Computed values

## CoNbO3 [R-3]
DFT-PBEsol results
remark: not the ground state
optical reflectivity at a wavelength of 589 nm: 44.82 %
refractive index at a wavelength of 589 nm: 2.566
imaginary part of the refractive index at 589 nm: 2.426
refractive index at a wavelength of 193 nm: 1.946
imaginary part of the refractive index at 193 nm: 1.454

## NbPd3Pt5 [Imm2, #44]
MACE-MPA-0 (machine-learned potential) results
lowest zone-center optical phonon frequency (negative if imaginary): 88.21 1/cm

## InGe2Te3 [Immm, #71], (001) plane strained biaxially by +3%, remaining dimensions unchanged
PET-OMat-S (machine-learned potential) results
strain-induced change in total energy: 16.63 meV atom⁻¹
average in-plane stress (tensile positive): 2.713 GPa

## NiMn2TiO6 [R3, #146]
DFT-HSE06 results
remark: doubtful
electron effective mass: 4.79 m0

## TiNbMn2 [P4/mmm]
DFT-PBEsol results
crystal density: 7.836 g/cm^3
⟨dNN⟩: 2.579 Å
a-axis length: 2.988 Å
lattice parameter c: 5.948 Å
average distance from the Ti site to its 8 nearest neighbors: 2.575 Å

## MgIr2O6 [P42/mnm]
MACE-MPA-0 (machine-learned potential) results
volume per atom: 10.9 Å^3/atom

## Sn2GeTeSe3 [P1]
DFT-PBEsol results
average DOS within approximately ±0.4 eV of the Fermi level: 0.360 states/eV per atom

## Mg2Sc2Pt3 [R-3m, #166]
PET-OMAD-S (machine-learned potential) results
formation energy from the elements: -0.98 eV per atom

## UPd4Al [F-43m, #216]
MACE-MPA-0 (machine-learned potential) results
GH: 39.42 GPa
Young's modulus E in the Hill approximation: 108.5 GPa
elastic stiffness coefficient c11: 186.5 GPa
elastic stiffness coefficient c12: 127.1 GPa
elastic stiffness coefficient c44: 47.60 GPa
νH: 0.377

## SnTe [Pnma, #62]
DFT-HSE06 results
calculated electronic band gap: 0.52 eV
measured: SnTe (Fm-3m): band gap = 0.2 eV

## AuS [P21/c]
B3LYP results
calculated electronic band gap: 1.34 eV

## NiAs-type VS [P63/mmc, #194]
PET-OMat-S (machine-learned potential) results
formation energy from the elements: -0.88 eV per atom
measured: formation enthalpy = -0.974 eV/atom (B8, 298 K)